First-principles data

PBEsol run on SrTaNO2 (P4mm, No. 99) finished: hole eff. mass (directional harmonic avg.) = 0.481 m₀, Voigt–Reuss–Hill shear modulus = 88.88 GPa, VRH-averaged elastic modulus E = 223.8 GPa, elastic stiffness constant C11 = 375.6 GPa, elastic stiffness constant C12 = 99.33 GPa
revTPSS run on MoCoSi (F-43m, No. 216) finished: near-Fermi-level density of states (DOS, window half-width ≈ 0.2 eV) = 1.238 states/eV per atom, average band velocity magnitude at E_F = 1.904 10⁵ m/s, degree of spin polarisation around E_F = 50.26 %, maximum atom-resolved spin moment = 0.418 Bohr magnetons
PBEsol run on scheelite-type barium tungstate (I41/a, No. 88) finished: heat of formation = -2.7 eV per atom; vs measured: formation enthalpy = -407.7 kcal/mol (298 K)
MACE-MPA-0 (machine-learned potential) run on Ta3V4 (I4/mmm, No. 139) finished: average volume per atom = 15 Å³/atom
rMS-RPBEl run on fluorite-type purple plague finished: near-Fermi-level density of states (DOS, window half-width ≈ 0.2 eV) = 0.301 states/eV per atom, average band velocity magnitude at E_F = 11.09 10⁵ m/s
r2SCAN run on Zn6SSe2Te3 (Pmm2, No. 25) finished: K_0 = 58 GPa
r2SCAN run on CaReF6 (R-3m, No. 166) finished: heat of formation = -3.0 eV per atom
SevenNet-0+D3(BJ) (machine-learned potential) run on C22H15Br2O6P (P1, No. 1) finished: average volume per atom = 11 Å³/atom
LDA run on SrPS4 (P-1, No. 2) (remark: doubtful) finished: conduction-band effective mass = 1.65 m₀
HSE06 run on ordered Mg0.5Hg0.5Te (Pmn21, No. 31), ε = +1.5% along [010], all other strain components zero finished: ⟨d_NN⟩ = 2.821 Å, minimum distance from Hg to its nearest neighbors = 2.848 Å, distance from Hg to its farthest first-shell neighbor = 2.868 Å
BEEF-vdW run on C6H8Cl2N2Pd (P2/c, No. 13), -1% (010) biaxial strain finished: conduction-band effective mass = 1.76 m₀
PET-OMat-S (machine-learned potential) run on Mg6RuS6O2 (I4/mmm, No. 139) finished: Voigt–Reuss–Hill shear modulus = 47.41 GPa, VRH-averaged elastic modulus E = 115.6 GPa, elastic stiffness constant C11 = 127.0 GPa, elastic stiffness constant C12 = 34.98 GPa, elastic stiffness constant C13 = 28.84 GPa, elastic stiffness constant C33 = 184.5 GPa
r2SCAN+rVV10 run on Sr2SBr2 (R-3m) finished: average volume per atom = 33 Å³/atom
HSE06 run on SrCaIrGaO6 (Cm) finished: net magnetic moment μ = 0.2 Bohr magnetons per atom
PET-MAD-S 1.6 (machine-learned potential) run on ZrSi5C3Ge3 (P3m1, No. 156) finished: elastic stiffness constant C11 = 157.7 GPa, elastic stiffness constant C12 = 71.63 GPa, elastic stiffness constant C13 = 105.3 GPa, elastic stiffness constant C33 = 259.6 GPa, elastic stiffness constant C44 = -24.32 GPa
SevenNet-l3i5+D3(BJ) (machine-learned potential) run on Al2TeS4 (C2/m, No. 12), shear strain of +1.5% between the [010] and [100] directions (remark: doubtful: it relaxed to a cell whose proportions differ from the given one's by over 8%) finished: energy difference ΔE with respect to the unstrained lattice = 0.139 meV atom⁻¹, τ = 0.131 GPa
PET-OMat-S (machine-learned potential) run on Sr4Ag3Sn (Pmm2, No. 25) finished: heat of formation = -0.4 eV per atom
LDA run on CuCPS (Cm, No. 8) (remark: doubtful: it includes the strain energy of another functional's geometry) finished: heat of formation = 0.5 eV per atom
r2SCAN run on CrNi2Al3 (P4/mmm, No. 123), +1% (001) biaxial strain (remark: not the ground state) finished: unit-cell edge length a = 2.917 Å, c = 8.838 Å, volumetric mass density = 5.528 g/cm3, ⟨d_NN⟩ = 2.515 Å, minimum distance from Cr to its nearest neighbors = 2.619 Å, distance from Cr to its farthest first-shell neighbor = 3.020 Å
r2SCAN run on Ru4CoCu3Al8 (Amm2) finished: average volume per atom = 13 Å³/atom
MACE-MPA-0 (machine-learned potential) run on Fe3AlInSi3 (P-1, No. 2), -2% (001) biaxial strain finished: average volume per atom = 13 Å³/atom
BEEF-vdW run on Sn3Pt2Te10 (P-3m1, No. 164) (remark: doubtful: it includes the strain energy of another functional's geometry) finished: heat of formation = -0.2 eV per atom
SevenNet-0 (machine-learned potential) run on Sc3Au2Zn4 (C2/m, No. 12) (remark: without LO-TO splitting) finished: highest phonon wavenumber at q = 0 (without LO–TO splitting) = 204 cm⁻¹
PBEsol run on Ag2Cr2SnS6 (C2/m, No. 12), ordered C2/m structure with 67% unlike-atom pairs finished: maximum atom-resolved spin moment = 2.795 Bohr magnetons
PET-OMAD-S (machine-learned potential) run on CuAu-ordered CuInS2 (P-4m2), -0.8% biaxial strain in the (001) plane finished: average volume per atom = 21 Å³/atom; vs measured: unstrained CuInS2 (I-42d): volume = 21.20 Å³/atom (diffraction)
PBEsol run on KNaSrCaI6 (R3, No. 146), +1% axial strain in the [11-20] direction finished: calculated direct gap E_g,dir = 3.898 eV
MACE-MPA-0 (machine-learned potential) run on Mn2Rh3Ge (P-3m1), at 6 GPa finished: elastic stiffness constant C44 = 65.71 GPa, ν (Hill average) = 0.362, longitudinal acoustic velocity (polycrystalline average) = 5.805 km/s, polycrystalline transverse sound velocity = 2.699 km/s, Debye temperature (elastic) = 378.0 K
HSE06 run on InAl5SbAs5 (P3m1, No. 156) (remark: doubtful: it includes the strain energy of another functional's geometry) finished: heat of formation = -0.5 eV per atom
PET-MAD-S 1.6 (machine-learned potential) run on AgCd2AlSe4 (Pmm2, No. 25) finished: average volume per atom = 27 Å³/atom
r2SCAN run on Cr3WB4 (Pc, No. 7), +2.4% (001) biaxial strain finished: unit-cell edge length a = 4.301 Å, length of lattice vector b = 4.301 Å, c = 8.185 Å, volumetric mass density = 8.710 g/cm3, ⟨d_NN⟩ = 2.019 Å, minimum distance from W to its nearest neighbors = 2.250 Å
TPSS run on Zn3Pb5Se4Te4 (Cm, No. 8) finished: conduction-band effective mass = 0.47 m₀
B3PW91 run on ZnCdSbN3 (Cm) finished: calculated direct gap E_g,dir = 1.279 eV, median of the energy distribution of optical transitions = 6.371 eV